DFT results

crystal & space group & case & theory & remark & result & expt. \\
\hline
In2GeSiO7 & Cm & - & PBE+D3 & - & conduction-band effective mass 0.29 mₑ & - \\
SnO₂ (tin dioxide) & No. 154 & - & HSE06 & - & calculated E_g^dir 3.435 eV & SnO2 (P42/mnm): band gap 3.6 eV (300 K, optical) \\
ordered ZnTe₀.₇₅S₀.₂₅ & No. 8 & - & Stillinger-Weber (force field) & - & modulus of rigidity (Hill average) 28.59 GPa; VRH Young's modulus 76.27 GPa; Poisson's ratio ν_H in the Hill approximation 0.334; longitudinal acoustic velocity (polycrystalline average) 4.617 km s⁻¹; polycrystalline transverse sound velocity 2.305 km s⁻¹; Debye temperature derived from elastic moduli 259.6 K & - \\
HAsO₃ (metaarsenic acid) & No. 148 & - & PBE+D3(BJ) & - & formation enthalpy -0.78 eV atom⁻¹ & - \\
ZrMnNi₂ & No. 6 & keeping the ZrTiNi₂ lattice & AM05 & - & density of states within about 0.2 eV of the Fermi energy 0.815 states/eV per atom; ⟨v_F⟩ 2.490 10⁵ m/s; spin polarization around the Fermi energy -11.56 %; maximum local spin moment 3.579 μ_B & - \\
Pb2HfZrO6 & P4/mmm & - & PBE & - & calculated E_g^dir 2.353 eV & - \\
HfTaO₄ & No. 115 & - & MACE-MPA-0 (machine-learned potential) & - & lowest Γ-point phonon frequency excluding acoustic modes (imaginary reported as negative) -81.40 cm-1 & - \\
B2 CaCd & No. 221 & - & PBEsol & - & cell parameter a 3.773 Å; mass density 4.715 g cm⁻³; average nearest-neighbor distance ⟨d_NN⟩ 3.268 Å & a = 3.83 Å (bcc) \\
Bi2CuSn & C2/m & at 0.5 GPa & PBEsol & doubtful & cell parameter a 5.600 Å & - \\
MnSb2F12 & - & sheet, +1.5% uniaxial strain in its plane, at right angles to a shortest lattice vector & HSE03 & - & VBM depth below vacuum 9.91 eV & - \\
Co2Al13Cd & Amm2 & +0.5% biaxial strain in the (001) plane & CHGNet 0.3.0 (machine-learned potential) & doubtful: it relaxed to a cell whose proportions differ from the given one's by over 8% & strain-induced change in total energy 0.190 meV atom⁻¹; mean in-plane stress (negative in compression) 0.319 GPa & - \\
TaTiMoP₃ & No. 156 & - & r2SCAN & doubtful: it includes the strain energy of another functional's geometry & formation enthalpy -0.94 eV atom⁻¹ & - \\
Cd₂ZnSSe₂ & No. 119 & - & SevenNet-l3i5 (machine-learned potential) & - & C44 23.29 GPa; Poisson's ratio ν_H in the Hill approximation 0.352; longitudinal acoustic velocity (polycrystalline average) 3.812 km s⁻¹; polycrystalline transverse sound velocity 1.821 km s⁻¹; Debye temperature derived from elastic moduli 204.4 K & - \\
RbKH₄N₂ & No. 6 & - & PBE0 & - & calculated E_g^dir 4.500 eV & - \\
trigonal Te & P3121 & -2% biaxial strain in the (0001) plane & PBE+D4 & - & V/N 31.9 A^3/atom & unstrained Te (P3121): volume 34.00 Å³/atom (diffraction) \\
SrTiO₃ (strontium titanate) & No. 194 & ε_biax = +1.2% in the (0001) plane & PBE0 & - & calculated E_g^dir 4.033 eV & unstrained SrTiO3 (cubic perovskite, Pm-3m): smallest direct gap 3.77 eV (single crystal, 300 K, spectroscopic ellipsometry) \\
RbLiTi₄O₈ & No. 216 & - & PBE & - & mass density 3.914 g cm⁻³; average nearest-neighbor distance ⟨d_NN⟩ 2.064 Å; cell parameter a 8.875 Å; average Rb-site bond length (4 nearest neighbors) 2.334 Å & - \\
HfSnTi₂O₈ & No. 3 & - & PET-OMat-S (machine-learned potential) & - & bulk modulus B 171 GPa & - \\
HfTiCN & No. 156 & - & PET-OMAD-S (machine-learned potential) & - & C44 100.7 GPa; Poisson's ratio ν_H in the Hill approximation 0.261; longitudinal acoustic velocity (polycrystalline average) 6.519 km s⁻¹; polycrystalline transverse sound velocity 3.706 km s⁻¹; Debye temperature derived from elastic moduli 555.4 K & HfTiCN (alloy, Fm-3m): Poisson's ratio 0.21 (sound velocity) \\
TiNb4CN4 & C2/m & +3% uniaxial strain along [100] & PBEsol & - & density of states within about 0.2 eV of the Fermi energy 0.429 states/eV per atom; strain-induced change in total energy 9.485 meV atom⁻¹; axial stress under uniaxial loading (tensile positive) 9.784 GPa & - \\
ordered Mg₀.₂₅Zn₀.₇₅O & No. 6 & ε_biax = -0.75% in the (010) plane & PBEsol & - & m_h* (harmonic average over directions) 0.643 mₑ; strain-induced change in total energy 0.987 meV atom⁻¹; mean in-plane stress (negative in compression) -1.598 GPa & - \\
TaSbO₅ & No. 38 & - & PBE & doubtful: it includes the strain energy of another functional's geometry & formation enthalpy -1.94 eV atom⁻¹ & - \\
NbWN₂Br₂ & No. 187 & - & PBE & - & calculated band gap 0.00 eV & - \\
SnGe₂O₆ & No. 5 & P1 ordering, 33% unlike pairs & PBE & - & formation enthalpy -1.50 eV atom⁻¹ & - \\